Measurements on Ta2O5 (Amm2) find a band gap of 4.0 eV (powder, diffuse reflectance). At the HSE06@PBE level, Ta2O5 (Pmmn) shows a calculated lowest direct bandgap of 4.695 eV.
According to SevenNet-l3i5 (machine-learned potential), Nb3TaSn2Ge4Sb2 (I4mm) has an E_f of -0.3 eV per atom.
At the MACE-MPA-0 (machine-learned potential) level, Ti2NbHfO8 (Pmmm) (biaxially strained by -2.4% in the (001) plane) shows a strain energy of 21.99 meV per atom and an average in-plane normal stress (+ tensile, − compressive) of -13.26 GPa.
According to PBE, Ni2Co2Ti3Si5 (Pmm2) has a longest Ti–X distance (X = first-shell neighbor) of 3.031 Å.
At the r2SCAN+rVV10 level, Ga2PN (P-4m2) (at 4 GPa) shows a cell volume per atom of 15 Å³/atom.
According to MACE-MPA-0 (machine-learned potential), K2TaNbO6 (P4/mmm) has a lowest zone-centre optic mode frequency (negative when imaginary) of -175.5 1/cm.
At the PBEsol level, Al2NP (P3m1) shows a cell volume per atom of 15 Å³/atom.
At the r2SCAN level, rutile (TiO2) ((001) in-plane biaxial strain of +1%, no out-of-plane cell relaxation) (remark: doubtful: two programs disagree under PBEsol) shows a lowest zone-centre optic mode frequency (negative when imaginary) of -58.01 1/cm.
According to PET-OMat-S (machine-learned potential), Hf2MgO5 (Cmcm) (+2.25% [001] uniaxial strain) has a strain energy of 4.307 meV per atom and an axial stress under uniaxial loading (tensile positive) of 4.519 GPa.
According to optB86b-vdW, Sn2PbSi (P21/m) (on the lattice of Sn2GeSi) has an average DOS within approximately ±0.2 eV of the Fermi level of 0.383 states/eV per atom.
According to LDA, ReMo2TiSe8 (P-6m2) has a cell volume per atom of 19 Å³/atom.
According to SevenNet-0 (machine-learned potential), ZnMnSb2O7 (C2) (+1.6% [010] uniaxial strain) has a strain energy of 0.411 meV per atom and an axial stress under uniaxial loading (tensile positive) of 0.551 GPa.